Simulation summary

| crystal | symmetry | case | functional | average volume per atom [Å^3/atom] | measured |
|---|---|---|---|---|---|
| Ta4Mo | R-3m | +0.75% uniaxial strain along [11-20] | DFT (PBEsol) | 17.1 | - |
| tetragonal intermetallic Hf2TaAl | P4/mmm | - | rev-vdW-DF2 | 19.1 | - |
| Sr3CaAu4As4 | C2/m | - | SevenNet-l3i5 (machine-learned potential) | 24.9 | - |
| rhombohedral ordered Hg0.25Zn0.75S | R3m | - | PET-MAD-S 1.6+D3(BJ) (machine-learned potential) | 20.7 | - |
| rhombohedral vanadium silver carbide V2Ag2C | R-3m | - | r2SCAN+D3(BJ)-ATM | 13.4 | - |
| NiAs-type platinum monobismuthide | - | - | r2SCAN meta-GGA | 23.2 | volume 22.13 Å³/atom (diffraction) |
| cubic intermetallic HfPdZn2 | F-43m | - | r2SCAN meta-GGA | 15.8 | - |
| orthorhombic VSi2 (vanadium disilicide) | Fddd | - | AM05 | 12.4 | VSi2 (P6422): volume 12.82 Å³/atom (diffraction) |
| tetragonal intermetallic Y6InAgZn4 | I4/mmm | - | PET-MAD-S 1.6 (machine-learned potential) | 23.5 | - |
| cubic magnesium ruthenium rhodium silicide MgRuRhSi | F-43m | - | SevenNet-0 (machine-learned potential) | 13.5 | - |
| hexagonal intermetallic CdGa | P-6m2 | - | TPSS | 20.5 | - |
| MgZn2WAs4 | I-42m | - | r2SCAN meta-GGA | 23.8 | - |